crystal & symmetry & case & lab value & functional & computed largest E$_g$ near the Fermi energy [eV] & computed occupied-unoccupied gap [eV] \\
\hline
ordered Mg$_{0.25}$Zn$_{0.75}$S & P3m1, No. 156 & neutral vacant S site ($\mathrm{Vac_{S}}$) (site 1 of 4), periodic cell with 32 atoms & Mg0.25Zn0.75S (alloy, P63mc): band gap 3.95 eV (film, 300 K, optical transmission) & GGA-PBEsol & 1.665 & 1.665 \\